DFT results

formula, space group, case, measured, method, remark, calculated electronic band gap [eV]
Na2H4NiSe2O10, P-1, +1% biaxial strain in the (100) plane, -, r²SCAN0, -, 6.06
SnMgO₂, -, two-dimensional structure, -, WC, -, 2.60
Ge8SSe3Te4, Pm, +1.6% uniaxial strain along [010], -, HSE06@PBE, -, 0.75
ilmenite-type NaBiO₃, -, +1.8% shear strain between [11-20] and [1-100], unstrained NaBiO3 (R-3): optical gap = 2.6 eV (at an unstated temperature), HSE06@PBE, -, 2.58
WMoSSe3, P3m1, +3% shear strain between [1-100] and [11-20], -, HSE06@PBE, -, 1.29
ZrTi3O8, Cmmm, -, -, HSE06 hybrid DFT, -, 3.37
ordered GaTe₀.₅Se₀.₅, P3m1, "+2.4% biaxial strain in the (0001) plane, other dimensions held", "GaTe0.5Se0.5 (alloy, monoclinic, C2/m): band gap = 1.8 eV (nanostructure, photoluminescence)", HSE06@PBE, "doubtful: the step to a band edge, which was taken from another method's bands, may not hold here", 0.00
BaCaZr₂O₆, P4/mmm, -, -, HSE06@PBE, -, 5.13
TiSn₃S₇Se, P3m1, -, -, HSE06 hybrid DFT, -, 0.93
NaAg₂BiS₄, I-42m, -, -, DFT-LDA, -, 0.00
AgInGa₂C₂, P-3m1, at 3 GPa, -, DFT (PBEsol), -, 0.00
ordered Cd₀.₅Zn₀.₅S, P-6m2, started as Amm2, -, DFT (PBE), -, 0.63
Pt₃Ni₃GeSi₅, Pm, +1.2% shear strain between [010] and [001], -, DFT (PBEsol), -, 0.00
AgCuCl2, P3m1, -, -, PBEsol+SOC, -, 0.17
Ti₃Ag₅, P4/mmm, on the lattice of Ti3Pd5, -, r²SCAN+rVV10, -, 0.00
Zr₆HfGeO₁₆, C2, -, -, DFT (PBEsol), -, 3.97
CoSe, P6₃/mmc, "+1.5% uniaxial strain along [0001], other dimensions held", -, DFT-LDA, -, 0.00
Au₃Cl₂Br, Immm, -, -, DFT (PBE), -, 0.00
ordered W₀.₅Mo₀.₅Se₂, -, "two-dimensional structure, +3.6% uniaxial strain in its plane, at right angles to a shortest lattice vector", -, DFT (PBEsol), -, 1.42
SnGeS₃Se, P1, -, -, DFT-LDA, -, 1.62
ordered Sn₀.₁Si₀.₄Ge₀.₅, Cm, -3% uniaxial strain along [001], -, HSE06@PBE, -, 0.68
HfZr₂GeO₈, P-4m2, at 4 GPa, -, DFT (PBEsol), -, 1.18
AlB₃N₄, R3m, at 4.5 GPa, -, HSE06+D3(BJ), -, 4.20
ordered Mg₀.₅Cd₀.₅S, R3m, -1% biaxial strain in the (0001) plane, -, DFT (PBEsol), -, 1.83
cubic ZrN, -, -0.75% uniaxial strain along [001], "unstrained ZrN (NaCl type, Fm-3m): band gap = 0 eV (a metal, no gap)", DFT (PBEsol), -, 0.00
cubic perovskite PbSnO3, Pm-3m, -, "PbSnO3 (Fd-3m): band gap = 2.8 eV (powder, UV-vis diffuse reflectance)", GW (G0W0 from PBE), -, 2.57
VCr2AlO6, R3, "+2% biaxial strain in the (0001) plane, other dimensions held", -, DFT (PBE), not the ground state, 0.21
HfPtS₄, P2/m, -, -, PBE0@PBE, -, 1.85
Hf₃Fe₆Sn₂C, P-3m1, -, -, DFT (PBEsol), -, 0.00
paraelectric SrBi₂Ta₂O₉, I4/mmm, -2% biaxial strain in the (001) plane, unstrained SrBi2Ta2O9 (Cmc21): band gap = 3.94 eV (photoconductivity), DFT (PBEsol), -, 2.09
MgCd₃Zn₄O₈, P3m1, -, -, HSE06@PBE, -, 1.92
ZrTa₃Nb₄N₈, P3m1, +1.5% biaxial strain in the (0001) plane, -, DFT (PBE), -, 0.00